Computed values

* Sn1 Te1 in R-3m, neutral Vac_Sn defect, in-plane strain: +0.75% biaxial, plane: (0001), cell size: 32 atoms, μ_Te at the Te-rich limit: GGA-PBEsol defect formation enthalpy ΔHf 0.49 eV
* pyrite-type CdS2: HSE06@PBE computed band-gap energy 2.23 eV
* C15 SrIr2, Au_Ir defect, 1/16 substitution: GGA-PBEsol (remark: doubtful) electronic DOS in a window of about ±0.4 eV centered on the Fermi energy 0.888 states/eV per atom
* B1 ZrC, (001) slab, film thickness 9.4 Å: RPBE workfunction 3.74 eV [experimental value: ZrC (Fm-3m): work function 3.8 eV]
* hcp Ni in P63/mmc, (0001) slab, film thickness 16.1 Å: r²SCAN (remark: doubtful: the cells may be in different spin or electronic states, so their differences needn't come from the stated change) electronic DOS in a window of about ±0.2 eV centered on the Fermi energy 1.490 states/eV per atom, spin polarization near the Fermi level -80.81 %, largest on-site spin moment 0.813 μB
* ordered AlSe0.5S0.5 in P-6m2, Pb_Al defect (next to 1 Al and 3 S), 1/16 substitution: LDA (remark: doubtful) net spin magnetisation per cell 0.000 μB, largest on-site spin moment 0.000 μB
* cubic MoO3: GGA-PBEsol a-axis lattice constant 3.788 angstrom, theoretical density 4.396 g/cc, mean nearest-neighbour (NN) spacing 1.894 angstrom, average bond length from Mo to its 6 closest atoms 1.894 angstrom [experimental value: MoO3 (molybdite, orthorhombic, Pnma): density 4.692 g/cm³ (294 K)]
* KNaPb7 in P3m1: r²SCAN electronic DOS in a window of about ±0.4 eV centered on the Fermi energy 0.476 states/eV per atom
* SnPtS2Se2 in P2/m, sheet, 1 layer: LDA ionization energy 6.12 eV
* ordered Mg0.5Zn0.5O in R3m, (11-20) slab, film thickness 8.1 Å: GGA-PBEsol ionization energy 5.54 eV
* Ga2AlP3 in P3m1, (11-20) surface, 3.9 Å film: LDA ionization energy 5.84 eV
* HfZrC2 in P4/mmm: GGA-PBE a-axis lattice constant 3.309 angstrom, unit cell dimension c 4.679 angstrom, theoretical density 9.519 g/cc, mean nearest-neighbour (NN) spacing 2.339 angstrom, shortest interatomic distance 2.339 angstrom
* I1 P1 Zn2 in R3m, freestanding sheet, 1-layer: HSE06+D3(BJ) computed direct gap Eg,dir 2.052 eV
* Au1 La1 Sb2 in P4/nmm, (100) slab, film thickness 8.8 Å: PET-OMat-S (machine-learned potential) γ_surf 0.61 J/m^2
* beta-InSe, Bi_Se defect, 1/16 substitution: PBE+rVV10L (remark: doubtful) net spin magnetisation per cell 0.321 μB, largest on-site spin moment 0.100 μB
* Pt2Mo-type MoNi2 in Immm, (001) slab, film thickness 11.4 Å: GGA-PBEsol γ_surf 2.94 J/m^2
* HfZr6C2N5 in P1, neutral Zr vacancy (site 5 of 6), 28-atom cell, from the pure elements: GGA-PBE defect formation enthalpy ΔHf 4.20 eV
* ordered Ge0.5Si0.5O2 in Pc: PBE0@PBE computed direct gap Eg,dir 7.000 eV
* Nb1 Se4 W1 in Cm, freestanding sheet, 2L: PBE+D3(BJ) cleavage energy Ecl 0.66 J/m^2
* C8 Hf5 Nb3 in P4/mmm, P_C defect (site 5 of 5), 12.5% P-doped: revPBE electronic DOS in a window of about ±0.4 eV centered on the Fermi energy 0.270 states/eV per atom
* baddeleyite-type TaNO: GGA-PBE computed band-gap energy 1.92 eV [experimental value: band gap 2.4 eV (powder, diffuse reflectance)]
* Ni1 Si2 in Fm-3m, (111) slab, film thickness 12.6 Å: GGA-PBE workfunction 4.59 eV [experimental value: Ni1 Si2 (Fm-3m): work function 5.03 eV]
* rock-salt InN, (001) slab, film thickness 7.0 Å: GGA-PBEsol (remark: doubtful) workfunction 4.33 eV
* Hf2 S1 Se1 Te2 in Cm, P_S defect (site 2 of 2), 1/4 substitution: MACE-MPA-0 (machine-learned potential) (remark: doubtful: it includes the strain energy of another functional's geometry) ΔE_sub 1.70 eV
* In1 O3 Sc1 in R3c: MACE-MPA-0 (machine-learned potential) heat of formation -2.68 eV per atom
* InGaNAs, (11-20) film, about 7 Å thick (on the ordered crystal's own axes): r²SCAN computed direct gap Eg,dir 0.458 eV
* millerite (NiS) in R3m, (11-20) slab, film thickness 4.7 Å: LDA workfunction 5.12 eV
* B1 Ti1 in Pnma, (001) slab, film thickness 6.8 Å: GGA-PBE mean nearest-neighbour (NN) spacing 2.013 angstrom, film thickness t from the outermost nuclear positions 5.719 angstrom, shortest interatomic distance 1.728 angstrom
* InGa2N3 in Cmc21, (100) surface, 14.9 Å film: PBE+D3(BJ) (remark: doubtful: it includes the strain energy of another functional's geometry) γ_surf 1.95 J/m^2
* ordered Na1.5Li1.5Bi in P-6m2: MACE-MPA-0 (machine-learned potential) G_VRH 13.00 GPa, polycrystalline Young's modulus (Hill) 32.57 GPa, elastic stiffness coefficient c11 46.19 GPa, elastic stiffness coefficient c12 16.02 GPa, elastic stiffness coefficient c13 6.42 GPa, elastic stiffness coefficient c33 47.89 GPa
* Cd1 Mn1 Te2 in P-3m1, (11-20) slab, film thickness 6.4 Å: GGA-PBE γ_surf 0.29 J/m^2
* Ag3 P1 S4 in Pmn21: GGA-PBEsol computed band-gap energy 1.03 eV [experimental value: band gap 2.43 eV (powder, diffuse reflectance)]